First-principles data

formula & symmetry & system & experiment & theory & volume [Å3/atom] \\
\hline
CaTaNb$_2$O$_6$ & Amm2, orthorhombic & -3% (100) biaxial strain & - & PBEsol & 11.9 \\
Ag$_3$As & P6$_3$/mmc, hexagonal & - & - & PBEsol & 18.2 \\
BaFe2P2 & I4/mmm & at 10 GPa & BaFe2P2 (I4/mmm) at ambient pressure: volume = 18.35 Å³/atom (diffraction) & PBEsol & 16.0 \\
ordered In$_{0.4}$Ga$_{0.6}$Sb & R3m, rhombohedral & - & - & LDA & 30.2 \\
Co$_2$Ni$_5$Al$_7$ & P2/m, monoclinic & +2.4% (010) biaxial strain & - & MACE-MPA-0 (machine-learned potential) & 12.1 \\
Bi2O2Se & I4/mmm & +3% uniaxial strain along [001] & unstrained Bi2O2Se (I4/mmm): volume = 18.49 Å³/atom (diffraction) & PBEsol & 18.6 \\
ordered Ge$_{0.2}$Si$_{0.8}$C & P3m1, trigonal & - & - & PET-OMat-S (machine-learned potential) & 10.8 \\
ReSTe & F$\bar{4}$3m, cubic & +0.75% (001) biaxial strain & unstrained ReSTe (F-43m): volume = 21.11 Å³/atom (296 K, diffraction) & SevenNet-0 (machine-learned potential) & 22.9 \\